Simulation summary

Q: What does DFT-PBEsol give for TiSiO4 (space group Cmmm) (-1% uniaxial strain along [001])?
A: The atomic volume is 9.1 Å³/atom.

Task: estimate the DFT-PBEsol result for Ta4Ru2C3N3 (space group P-62m) (+1.5% biaxial strain in the (10-10) plane).
Answer: atomic volume 10.7 Å³/atom

Task: estimate the DFT-PBE result for tetragonal GaAl$_4$P$_5$ (space group I$\bar{4}$m2) ((001) in-plane biaxial strain of +0.5%).
Answer: ε$_s$ 10.9

Task: estimate the DFT (LDA) result for CsCl-type TlBr (space group Pm-3m).
Answer: harmonic mean of the directional hole effective masses 0.252 m_0
As measured, TlBr (Pm-3m) has a hole mass of 0.7 m_e (cubic, polaron).

Task: estimate the DFT-PBEsol result for trigonal NaLiS$_2$ (space group P3m1).
Answer: softest optical mode frequency at q = 0 (negative if unstable) -51.84 cm^-1

Q: What does DFT-r2SCAN give for Mo$_2$GaC MAX phase (space group P6$_3$/mmc) ((11$\bar{2}$0) in-plane biaxial strain of -3.6%)?
A: The lattice parameter a is 3.014 Å, the cell parameter along the c axis is 12.60 Å, the mass density is 8.836 g/cm^3, the average nearest-neighbor distance ⟨d$_{NN}$⟩ is 2.214 Å, the min. Ga–1NN distance is 2.677 Å and the longest Ga bond length in the first coordination shell is 3.192 Å.
Experiment gives unstrained Mo2GaC (MAX phase, P63/mmc) a = 3.01, c = 13.18 Å. Experiment gives unstrained Mo2GaC (P63/mmc) a density of 8.79 g/cm³ (theoretical density from lattice parameters).

Task: estimate the DFT (LDA) result for monoclinic Sn$_4$Ge$_4$Se$_7$Te (space group Pm) (uniaxial strain ∥ [100]: +2%).
Answer: calculated bandgap energy 0.65 eV

Q: What does PET-OMat-S (machine-learned potential) give for wolframite NiWO$_4$ (uniaxial strain ∥ [001]: -3.6%)?
A: The atomic volume is 11.1 Å³/atom.
As measured, unstrained NiWO4 (P2/c) has a volume of 10.65 Å³/atom (diffraction).

Q: What does DFT-r2SCAN give for Al2PAs (space group P3m1) (+1.5% biaxial strain in the (0001) plane)?
A: The ε$_s$ is 10.0.

Task: estimate the PET-OMat-S (machine-learned potential) result for Cu3Au-type Pt$_3$Pb.
Answer: isotropic aggregate V$_P$ 3.482 km s⁻¹, transverse elastic wave velocity in the polycrystal 1.467 km s⁻¹ and θ$_D$ from the mean sound velocity 190.0 K

Task: estimate the PBE+D3(BJ) result for orthorhombic SnSi$_3$C$_4$ (space group Pmm2).
Answer: atomic volume 11.7 Å³/atom

Q: What does PET-OMat-S (machine-learned potential) give for rhombohedral Cu$_5$S$_3$Se$_2$ (space group R3m)?
A: The formation energy per atom is -0.16 eV atom⁻¹.

Q: What does DFT-PBEsol give for a free-standing 2D crystal of HfZrN$_2$Br$_2$?
A: The EA is 4.34 eV.

Q: What does WC give for hexagonal WTaP2I2 (space group P-6m2)?
A: The calculated bandgap energy is 0.00 eV.

Task: estimate the DFT-PBEsol result for rhombohedral MgZnO$_2$ (space group R3m) (-2.25% biaxial strain in (10$\bar{1}$0), no Poisson relaxation) (remark: without LO-TO splitting).
Answer: highest phonon wavenumber at q = 0 (without LO–TO splitting) 578 cm^-1

Q: What does DFT (LDA) give for In5GaP6 (space group Pm) (-1.5% uniaxial strain along [010])?
A: The atomic volume is 23.7 Å³/atom.